DFT results

Calculations on orthorhombic ordered Mg0.75Hg0.25S0.25Te0.75 in Pmm2, #25 (-1% strain applied along the [100] axis) with LAK yield an effective mass of electrons of 0.22 m_0.
Calculations on cubic PbZrO3 in Pm-3m with SCAN (remark: doubtful) yield an orientationally averaged effective hole mass (harmonic average) of 1.589 m_0.
With DFT (PBE), we obtain for rhombohedral Li4GaBSb2 in R-3m, #166 an atomic volume of 17.3 Å^3/atom.
Experimentally, CuInO2 (R-3m) has a highest zone-centre phonon of 678 cm⁻¹ (3-layer polytype, powder, Raman). Calculations on delafossite CuInO2 with DFT (PBEsol) (remark: without LO-TO splitting) yield a highest optical phonon frequency at Γ of 661 cm^-1.